DFT results

compound; symmetry; system; expt.; theory; volume [Å³/atom]
CaCo2SiP; I4mm; -; -; PET-OMat-S (machine-learned potential); 14.4
Nb7Ge; Pm-3; -; -; DFT-PBEsol; 17.3
CaClI; C2/m; -; -; HSE06+D3; 35.9
A15 Zr3Au; Pm-3n; -; volume = 20.64 Å³/atom (diffraction); DFT-r2SCAN; 20.9
Mg3MoP4; Pmn2_1; under uniaxial strain of -0.5% in the [100] direction; -; TM; 23.2
CaEr2S3; P-3m1; -; -; DFT-PBEsol; 21.1
WTaRu6; P-6m2; -; -; DFT-r2SCAN; 14.3
NaIrTe2; P63/mmc; +1.5% biaxial strain in the (0001) plane; -; DFT-r2SCAN; 26.5
CdZnPb2As4; I-4; -; -; DFT-HSE06; 28.3
ZrVS3Se; P3m1; -; -; rVV10; 21.4
Nb2InC; R3m; -; -; DFT-HSE06; 15.5
InAlWO6; P-31c; +1% biaxial strain in the (0001) plane; -; DFT-PBEsol; 11.1
LiRhTe2; P-3m1; -; -; DFT-r2SCAN; 21.9
Ag2InSn3; Fmm2; -; -; r²SCAN-L; 23.9
TaNbSi2C4; P3m1; -; -; PET-OMat-S (machine-learned potential); 12.4
Sc2C; Pnnm; -; -; DFT-PBEsol; 16.5